- ScBiTe in P4/nmm: PBEsol volume 26.4 Å³/atom
- B2 iron monosilicide, -1% uniaxial strain along [001]: N12 volume 10.4 Å³/atom
- tetragonal CoCuPt$_{4}$Ru$_{2}$ in P4/mmm: r2SCAN (remark: doubtful) volume 14.1 Å³/atom
- tetragonal Ni$_{2}$PtSi in I$\bar{4}$m2: r2SCAN volume 11.9 Å³/atom
- trigonal ordered Cs$_{0.5}$Na$_{0.5}$CdSb in P$\bar{3}$m1, -1.5% uniaxial strain along [1-100]: r2SCAN volume 32.7 Å³/atom
- tetragonal ordered LuW$_{0.5}$Mo$_{0.5}$ in P4mm: MACE-MPA-0 (machine-learned potential) volume 21.3 Å³/atom
- tetragonal GeNi$_{3}$Te$_{4}$ in I$\bar{4}$2m: PBEsol volume 23.8 Å³/atom
- cubic AlIr$_{2}$Zn in Pm$\bar{3}$m: MACE-MPA-0 (machine-learned potential) volume 13.7 Å³/atom
- hexagonal N$_{3}$NbTa$_{2}$ in P$\bar{6}$, +0.75% biaxial strain in the (0001) plane: r2SCAN volume 11.6 Å³/atom
- trigonal F$_{6}$MoNa$_{2}$ in P$\bar{3}$1m, -0.75% biaxial strain in the (10-10) plane: PBEsol volume 13.5 Å³/atom
- NbIr in P4/mmm: HSE06 volume 15.6 Å³/atom; vs experiment: volume 15.66 Å³/atom (diffraction)
- LaRuC2 in P41: PBEsol volume 14.6 Å³/atom
- MgCd3SSe3 in P3m1, -1.5% biaxial strain in the (0001) plane: r2SCAN volume 26.9 Å³/atom
- 6H-silicon carbide, started as P63mc (form 2): PBEsol volume 10.4 Å³/atom; vs experiment: volume 10.36 Å³/atom (6-layer polytype, diffraction)
- rhombohedral F$_{6}$InRh in R$\bar{3}$: mBEEF volume 13.5 Å³/atom
- monoclinic Li$_{3}$MgRu$_{4}$Zn$_{4}$ in Cm: PBEsol volume 13.3 Å³/atom
- monoclinic ordered In$_{0.3}$Ga$_{0.1}$Al$_{0.6}$As$_{0.6}$Sb$_{0.4}$ in C2: PET-OMAD-S (machine-learned potential) volume 26.9 Å³/atom
- rhombohedral ordered Sr$_{0.5}$Ca$_{0.5}$SO$_{4}$ in R$\bar{3}$: PBEsol volume 12.8 Å³/atom
- rhombohedral Al$_{3}$In$_{4}$P$_{4}$Sb$_{3}$ in R3m: PET-OMAD-S (machine-learned potential) volume 26.8 Å³/atom
- Cs3NaTe4 in Immm: PBEsol+D3(BJ) volume 44.0 Å³/atom
- monoclinic Au$_{5}$Mo in P2/m, -1.6% biaxial strain in the (001) plane: PBEsol volume 16.8 Å³/atom
- hexagonal CaINSr in P$\bar{6}$m2: HSE06 volume 24.8 Å³/atom
- tetragonal Al$_{2}$NiRu in P4/mmm: PET-OMat-S (machine-learned potential) volume 12.8 Å³/atom
- tetragonal Ca$_{4}$O$_{5}$Pb in I4: PBEsol volume 14.4 Å³/atom
- hexagonal vanadium ditelluride in P$\bar{6}$m2: r²SCAN+rVV10 volume 27.1 Å³/atom; vs experiment: VTe2 (C2/m): volume 24.47 Å³/atom (diffraction)
- SbNO2H6 in Cmmm: rev-vdW-DF2 volume 10.6 Å³/atom
- tetragonal BGaP$_{2}$ in P$\bar{4}$m2: PBEsol volume 15.5 Å³/atom
- orthorhombic C$_{2}$Ge$_{2}$Sn in Imm2: rev-vdW-DF2 volume 16.7 Å³/atom
- Mn2N in P-31m: r2SCAN volume 10.0 Å³/atom
- tetragonal Pd$_{2}$RuV in P4/mmm: AM05 volume 13.7 Å³/atom
- perovskite KZnF3 in Pm-3m, +2.4% biaxial strain in the (110) plane: PBEsol volume 13.7 Å³/atom; vs experiment: unstrained KZnF3 (Pm-3m): volume 13.29 Å³/atom (diffraction)
- AlCl6Cs2Tl in Fm-3m, biaxial ε∥ = -0.75%, (111) plane: PBEsol volume 30.1 Å³/atom